First-principles data

DFT-LDA run on WC-type VN (space group P-6m2) finished: bulk modulus = 386 GPa; vs lab value: VN (Fm-3m): bulk modulus = 267.7 GPa (film, from elastic constants measured by line-focus acoustic microscopy)
r2SCAN+rVV10 run on Mg3CaTe4 (space group R-3m) finished: calculated band gap = 1.95 eV
r2SCAN+D4 run on YLu2C (space group P3m1) finished: volume = 23.6 Å³ per atom
r2SCAN+rVV10 run on MgBa2H6 (space group R-3m) finished: magnetic moment = 0.00 μB per atom
r2SCAN meta-GGA run on Pt5Fe4B (space group P1) finished: density = 14.87 g/cm³, cohesive energy = 5.49 eV/atom, states at Fermi level = 0.581 per eV per atom
r2SCAN meta-GGA run on NbTiN2 (space group I41/amd) finished: density = 6.91 g/cm³, cohesive energy = 6.71 eV/atom, states at Fermi level = 0.44 per eV per atom
r2SCANh run on Al2PtIr2Ta3Sb (space group I-4m2) finished: calculated band gap = 0.87 eV
r2SCAN meta-GGA run on V6NaS8 (space group P2) finished: magnetic moment = 0.00 μB per atom
r2SCAN meta-GGA run on ScZr2O2 (space group R-3m) finished: density = 6.13 g/cm³, cohesive energy = 6.62 eV/atom, states at Fermi level = 0.361 per eV per atom
r2SCAN meta-GGA run on Pt2MnAl (space group I4/mmm) finished: shear modulus = 79 GPa, Young's modulus = 208 GPa
r2SCAN+rVV10 run on Cd3TeSe2 (space group Fdd2) finished: formation energy = -0.65 eV per atom
r2SCAN+rVV10 run on Ti3NbVO11 (space group P21/m) finished: volume = 11.6 Å³ per atom
r2SCAN meta-GGA run on Au4BaK2 (space group R-3m) finished: volume = 36.4 Å³ per atom
r2SCAN meta-GGA run on HfSc4N3 (space group P63/mmc) finished: shear modulus = 85 GPa, Young's modulus = 211 GPa
the study of adsorption in HSE06 (starting from r2SCAN+rVV10's structures) run on Sr2CaGeI2 (space group C2/m), (001) surface, slab: large finished: adsorption energy of CO by HSE06 = -0.51 eV
r2SCAN meta-GGA run on Pt4SmB (space group P6/mmm), H at an interstitial site (H_i) (remark: 4f moments left out) finished: binding energy of one added H atom = -0.24 eV, volume that one added H atom takes up = 3.6 Å³, change of the cell's net moment with one H atom added = 0.00 μB
r2SCAN meta-GGA run on IrLa2Br2 (space group P-3m1) finished: volume = 32.3 Å³ per atom
DFT (PBEsol) run on Ga4Au2PtBa(102) slab (space group P4/mmm) finished: work function = 3.70 eV
r2SCAN meta-GGA run on Au3CuTi4(121) slab (space group Pmm2) finished: surface energy = 1.65 J/m²
r2SCAN meta-GGA run on Nb2O9C2 (space group C2/m) finished: magnetic moment = 0.00 μB per atom
r2SCAN meta-GGA run on InP2O2N3(010) slab (space group Cm) finished: ionization energy = 5.71 eV
HSE06 hybrid DFT run on ZnO2 (space group Pnnm) finished: calculated least direct gap = 4.00 eV
r2SCAN meta-GGA run on AgSb2O6 (space group Imma) finished: volume = 14.9 Å³ per atom
r2SCAN (on a learned potential's structures, which DFT didn't relax again where its forces were small, with any size correction from that potential's own relaxations) run on Ru2Bi5O12 (space group C2/m) (remark: here with no correction for the supercell's size) finished: migration barrier for O by vacancies along the easiest path = 0.61 eV